Simulation summary

Task: estimate the r²SCAN+D3(BJ)-ATM result for BaO in No. 186.
Answer: formation energy from the elements -2.70 eV atom⁻¹
As measured, BaO (Fm-3m) has a formation enthalpy of -554 kJ/mol (298 K).

Q: What does DFT-r2SCAN give for ScIn2AlN4 in No. 65 (uniaxial [001] strain of -2%)?
A: The atomic volume is 11.2 Å3/atom.

Q: What does QSGW give for chalcopyrite BeSiN2?
A: The calculated minimum direct band gap is 5.905 eV.

Q: What does DFT-PBEsol give for NaIn2I3 in Immm?
A: The atomic volume is 37.6 Å3/atom.

Task: estimate the DFT-PBEsol result for Ru2NiAl3 in No. 164 ((0001) in-plane biaxial strain of +4.5%, no out-of-plane cell relaxation).
Answer: calculated bandgap energy 0.00 eV

Q: What does DFT-HSE06 give for BaAg2Ge2 in No. 139?
A: The calculated bandgap energy is 0.00 eV.

Task: estimate the HISS result for Y4Al3GaO12 in No. 2.
Answer: m_e* 1.44 m_0

Q: What does r²SCAN-L give for NiSnF6 in R-3 (-1% uniaxial strain along [0001])?
A: The total magnetic moment per atom is 0.25 μB per atom.

Q: What does DFT-PBEsol give for CdZnSe2 in No. 122?
A: The lowest zone-center optical phonon frequency (negative if imaginary) is 49.06 cm-1, the average lattice thermal conductivity at 300 K is 6.077 W m⁻¹ K⁻¹, the κ_lat ⊥ c at 300 K is 6.215 W m⁻¹ K⁻¹, the c-axis κ_lat at 300 K is 5.799 W m⁻¹ K⁻¹ and the isotopically pure lattice thermal conductivity κ_pure at 300 K, averaged over x, y and z is 6.190 W m⁻¹ K⁻¹.

Q: What does DFT-HSE06 give for IrNiCu4 in No. 123?
A: The atomic volume is 12.1 Å3/atom.

Task: estimate the DFT-r2SCAN result for Ta5VC6 in No. 164.
Answer: DOS within ~0.4 eV of E_F 0.343 states/eV per atom

Task: estimate the DFT-HSE06 result for HfMo2Si2C5 in No. 156 (remark: doubtful: the k-mesh, or the interpolation on it, may be too coarse).
Answer: DOS within ~0.2 eV of E_F 0.295 states/eV per atom

Q: What does PET-OMat-S (machine-learned potential) give for Mo3WC4 in No. 8?
A: The atomic volume is 11.4 Å3/atom.

Q: What does DFT-r2SCAN give for KCa2InBr6 in No. 146?
A: The calculated bandgap energy is 3.83 eV.

Q: What does rev-vdW-DF2 give for Ta2NbWCu2 in Cmmm (on the lattice of Ta2NbWRu2)?
A: The DOS within ~0.2 eV of E_F is 0.618 states/eV per atom.

Q: What does GW (G0W0@r²SCAN) give for BeCd5S4Se2 in Cm?
A: The calculated minimum direct band gap is 2.227 eV.

Q: What does DFT-PBEsol give for Ti3Cu2 in I4/mmm?
A: The atomic volume is 14.4 Å3/atom.

Task: estimate the DFT-PBEsol result for SnPbGe2 in No. 115.
Answer: calculated bandgap energy 0.00 eV

Q: What does DFT-r2SCAN give for La5YAu4Zn2 in No. 107?
A: The lowest zone-center optical phonon frequency (negative if imaginary) is 26.51 cm-1.

Q: What does r²SCAN+SOC give for Ca3AuN in Pm-3m (-2.4% uniaxial strain along [001])?
A: The atomic volume is 21.7 Å3/atom.
Measurements on unstrained Ca3AuN (Pm-3m) find a volume of 22.42 Å³/atom (diffraction).

Q: What does GFN1-xTB (tight binding) give for NbSi3CGe3 in No. 25?
A: The bulk modulus is 87 GPa.

Q: What does PBEsol+DMFT give for NbRu3Si4 in No. 146 (cell parameters taken from NbCo3Si4)?
A: The max. long-lived d moment (PM state) is 0.089 μB, the max. d-shell μ_inst is 1.715 μB and the mass enhancement factor is 1.095.

Task: estimate the OFR2 result for ScAlGe in No. 189.
Answer: DOS within ~0.2 eV of E_F 0.416 states/eV per atom

Task: estimate the r²SCAN+D3(BJ) result for NbTe2Br2 in No. 2.
Answer: formation energy from the elements -0.79 eV atom⁻¹

Task: estimate the rVV10 result for ZrSeTe in No. 12 (uniaxial [100] strain of -0.8%) (remark: without LO-TO splitting).
Answer: highest optical phonon frequency at Γ 222 cm-1

Task: estimate the DFT-PBEsol result for AgCuHgSiS4 in No. 82 (remark: without LO-TO splitting).
Answer: highest optical phonon frequency at Γ 490 cm-1

Q: What does DFT (LDA) give for Mg4Bi2AsPO12 in Amm2 (at 3 GPa)?
A: The calculated minimum direct band gap is 3.534 eV.

Q: What does DFT-r2SCAN give for SrCaAu2Ga2 in No. 164 (uniaxial [1-100] strain of -0.75%)?
A: The atomic volume is 23.1 Å3/atom.

Q: What does DFT-r2SCAN give for CuVN2 in No. 166 (remark: doubtful)?
A: The formation energy from the elements is -0.23 eV atom⁻¹.

Task: estimate the WC result for Cs2ZnF5 in No. 123 (biaxially strained by +2% in the (001) plane) (remark: doubtful: the average over energy may be far from the value at the Fermi level itself, and can even change the other way).
Answer: DOS within ~0.2 eV of E_F 0.883 states/eV per atom

Task: estimate the PET-OMat-S (machine-learned potential) result for Pd3Pt3Cu2 in Immm.
Answer: aggregate shear-wave velocity V_S 1.975 km s⁻¹ and Debye temperature derived from elastic moduli 271.2 K

Task: estimate the TPSS result for Nb3VW2 in No. 156 (remark: doubtful: it includes the strain energy of another functional's geometry).
Answer: enthalpy of mixing ΔH_mix from the P-3m1 end members V2W and Nb2W 29.61 meV atom⁻¹